Calculated properties

hcp Ag in P6₃/mmc by GGA-PBEsol => D(E) averaged from about 0.2 eV below to about 0.2 eV above EF 0.279 states/eV per atom, mean magnitude of the group velocity on the Fermi surface 12.89 10⁵ m/s, Drude plasma energy ħω_p averaged over directions 9.095 eV, in-plane Drude plasma frequency 9.109 eV, Drude plasma energy ħω_p along the c axis 9.067 eV, direction-averaged ρλ 8.204 10⁻¹⁶ Ω m²; vs expt.: Ag (Fm-3m): plasma energy = 9.2 eV (Drude fit with constant interband permittivity), plasma energy = 9 eV, plasma energy = 9.1 eV (Drude model parameter)
bcc Ta by GGA-PBEsol => D(E) averaged from about 0.2 eV below to about 0.2 eV above EF 1.305 states/eV per atom, mean magnitude of the group velocity on the Fermi surface 6.122 10⁵ m/s, Drude plasma energy ħω_p averaged over directions 9.091 eV, direction-averaged ρλ 4.126 10⁻¹⁶ Ω m²; vs expt.: plasma energy = 7.2 eV (295 K, Drude fit)
HfWAlC in P-6m2 by GGA-PBE => D(E) averaged from about 0.2 eV below to about 0.2 eV above EF 0.546 states/eV per atom
hexagonal PtSn by GGA-PBEsol => D(E) averaged from about 0.2 eV below to about 0.2 eV above EF 0.366 states/eV per atom, mean magnitude of the group velocity on the Fermi surface 9.683 10⁵ m/s, Drude plasma energy ħω_p averaged over directions 7.295 eV, in-plane Drude plasma frequency 7.961 eV, Drude plasma energy ħω_p along the c axis 5.737 eV, direction-averaged ρλ 10.07 10⁻¹⁶ Ω m²
ZnPt in P-6m2 by GGA-PBEsol => D(E) averaged from about 0.2 eV below to about 0.2 eV above EF 0.500 states/eV per atom, mean magnitude of the group velocity on the Fermi surface 7.119 10⁵ m/s, Drude plasma energy ħω_p averaged over directions 7.729 eV, in-plane Drude plasma frequency 7.081 eV, Drude plasma energy ħω_p along the c axis 8.883 eV, direction-averaged ρλ 7.385 10⁻¹⁶ Ω m²
CoAl in P4/mmm, on the lattice of TiAl by GGA-PBEsol => D(E) averaged from about 0.2 eV below to about 0.2 eV above EF 1.528 states/eV per atom, mean magnitude of the group velocity on the Fermi surface 2.323 10⁵ m/s, spin polarization ratio near the Fermi energy -70.66 %, largest local magnetic moment (spin contribution) 0.795 μB, Drude plasma energy ħω_p averaged over directions 4.861 eV, in-plane Drude plasma frequency 4.208 eV
beta-MgPd₃ by LDA => D(E) averaged from about 0.2 eV below to about 0.2 eV above EF 0.976 states/eV per atom
RuRhAgTi in F-43m by r²SCAN => D(E) averaged from about 0.2 eV below to about 0.2 eV above EF 1.255 states/eV per atom, mean magnitude of the group velocity on the Fermi surface 2.377 10⁵ m/s
Ti₂HfCN₂ in I4/mmm by optB86b-vdW => D(E) averaged from about 0.2 eV below to about 0.2 eV above EF 0.381 states/eV per atom
Ru₂Ir in P-3m1 by GGA-PBE => D(E) averaged from about 0.2 eV below to about 0.2 eV above EF 0.983 states/eV per atom, mean magnitude of the group velocity on the Fermi surface 5.747 10⁵ m/s
AlCu in R-3m by r²SCAN => D(E) averaged from about 0.2 eV below to about 0.2 eV above EF 0.309 states/eV per atom, mean magnitude of the group velocity on the Fermi surface 9.381 10⁵ m/s
α-Ti in P6₃/mmc, under biaxial strain of -0.8% in the (0001) plane by GGA-PBE => D(E) averaged from about 0.2 eV below to about 0.2 eV above EF 1.097 states/eV per atom, mean magnitude of the group velocity on the Fermi surface 2.541 10⁵ m/s, Drude plasma energy ħω_p averaged over directions 3.779 eV, in-plane Drude plasma frequency 3.702 eV, Drude plasma energy ħω_p along the c axis 3.928 eV, direction-averaged ρλ 11.79 10⁻¹⁶ Ω m²; vs expt.: unstrained Ti (P63/mmc): plasma energy = 2.52 eV (Drude fit by eye to infrared optical constants)
TaAgCo₂ in P4/mmm by LDA (remark: doubtful) => D(E) averaged from about 0.2 eV below to about 0.2 eV above EF 0.151 states/eV per atom
NbAl in I41/amd by RPBE => D(E) averaged from about 0.2 eV below to about 0.2 eV above EF 0.585 states/eV per atom, mean magnitude of the group velocity on the Fermi surface 4.243 10⁵ m/s
B2 VRu in Pm-3m, +3.6% shear strain between [001] and [110] by GGA-PBE => D(E) averaged from about 0.2 eV below to about 0.2 eV above EF 1.648 states/eV per atom, mean magnitude of the group velocity on the Fermi surface 2.918 10⁵ m/s, strain energy 5.924 meV atom⁻¹, τ_shear 3.808 GPa
Ni₃Y₂S₂ in R-3m, cell parameters taken from Ni₃In₂S₂ by r²SCAN => D(E) averaged from about 0.2 eV below to about 0.2 eV above EF 0.380 states/eV per atom
cubic Nb₃Sn by GGA-PBE => D(E) averaged from about 0.2 eV below to about 0.2 eV above EF 1.474 states/eV per atom
NbMo in Cmme by r²SCAN => D(E) averaged from about 0.2 eV below to about 0.2 eV above EF 0.634 states/eV per atom, mean magnitude of the group velocity on the Fermi surface 6.318 10⁵ m/s
Os in P6₃/mmc by GGA-PBE => D(E) averaged from about 0.2 eV below to about 0.2 eV above EF 0.602 states/eV per atom, mean magnitude of the group velocity on the Fermi surface 7.683 10⁵ m/s, Drude plasma energy ħω_p averaged over directions 8.356 eV, in-plane Drude plasma frequency 7.871 eV, Drude plasma energy ħω_p along the c axis 9.250 eV, direction-averaged ρλ 5.594 10⁻¹⁶ Ω m²
fluorite-type AuGa₂, under biaxial strain of -1.5% in the (001) plane by LDA (VWN) => D(E) averaged from about 0.2 eV below to about 0.2 eV above EF 0.309 states/eV per atom, mean magnitude of the group velocity on the Fermi surface 11.06 10⁵ m/s
TiWN₂ in P-6m2 by GGA-PBE => D(E) averaged from about 0.2 eV below to about 0.2 eV above EF 0.211 states/eV per atom, mean magnitude of the group velocity on the Fermi surface 2.361 10⁵ m/s
Li₃Ga₂ in R-3m, strained +5.4% in shear between [0001] and [11-20] by RPBE+SOC => D(E) averaged from about 0.2 eV below to about 0.2 eV above EF 0.180 states/eV per atom
hcp Lu, under biaxial strain of +2% in the (0001) plane by r²SCAN => D(E) averaged from about 0.2 eV below to about 0.2 eV above EF 1.639 states/eV per atom, mean magnitude of the group velocity on the Fermi surface 3.068 10⁵ m/s, Drude plasma energy ħω_p averaged over directions 4.054 eV, in-plane Drude plasma frequency 3.449 eV, Drude plasma energy ħω_p along the c axis 5.052 eV, direction-averaged ρλ 10.36 10⁻¹⁶ Ω m²
C54-TiSi₂, under biaxial strain of -1% in the (001) plane by PW91 => D(E) averaged from about 0.2 eV below to about 0.2 eV above EF 0.363 states/eV per atom
Heusler HfPd2Al in Fm-3m by LDA => D(E) averaged from about 0.2 eV below to about 0.2 eV above EF 0.582 states/eV per atom, mean magnitude of the group velocity on the Fermi surface 4.795 10⁵ m/s
CuAl₃ in P4/mmm by GGA-PBE => D(E) averaged from about 0.2 eV below to about 0.2 eV above EF 0.298 states/eV per atom, mean magnitude of the group velocity on the Fermi surface 11.11 10⁵ m/s
NbWMo₂ in Fm-3m by GGA-PBE => D(E) averaged from about 0.2 eV below to about 0.2 eV above EF 0.505 states/eV per atom, mean magnitude of the group velocity on the Fermi surface 6.808 10⁵ m/s
NiSi in Pnma, cell parameters taken from PtSi by GGA-PBEsol => D(E) averaged from about 0.2 eV below to about 0.2 eV above EF 0.335 states/eV per atom
bcc Na, external pressure of 8 GPa by WC => D(E) averaged from about 0.2 eV below to about 0.2 eV above EF 0.352 states/eV per atom, mean magnitude of the group velocity on the Fermi surface 11.97 10⁵ m/s, Drude plasma energy ħω_p averaged over directions 7.412 eV, direction-averaged ρλ 10.43 10⁻¹⁶ Ω m²; vs expt.: Na (Im-3m) at ambient pressure: plasma energy = 5.7 eV (Drude fit to optical data)
CdO in Fm-3m by PBE+D3(BJ) => D(E) averaged from about 0.2 eV below to about 0.2 eV above EF 0.040 states/eV per atom
anti-NiAs-type NbN by GGA-PBEsol => D(E) averaged from about 0.2 eV below to about 0.2 eV above EF 0.202 states/eV per atom, mean magnitude of the group velocity on the Fermi surface 4.745 10⁵ m/s, polycrystalline shear modulus in the Voigt-Reuss-Hill approximation 209.7 GPa, VRH Young's modulus 522.5 GPa, elastic tensor component C11 616.4 GPa, elastic tensor component C12 230.2 GPa; vs expt.: NbN (hexagonal epsilon-NbN, P63/mmc): shear modulus = 200.5 GPa (ceramic, 300 K, ultrasonic interferometry); NbN (hexagonal): Young's modulus = 480 GPa
rock-salt ScSe by rev-vdW-DF2 => D(E) averaged from about 0.2 eV below to about 0.2 eV above EF 0.619 states/eV per atom, mean magnitude of the group velocity on the Fermi surface 6.459 10⁵ m/s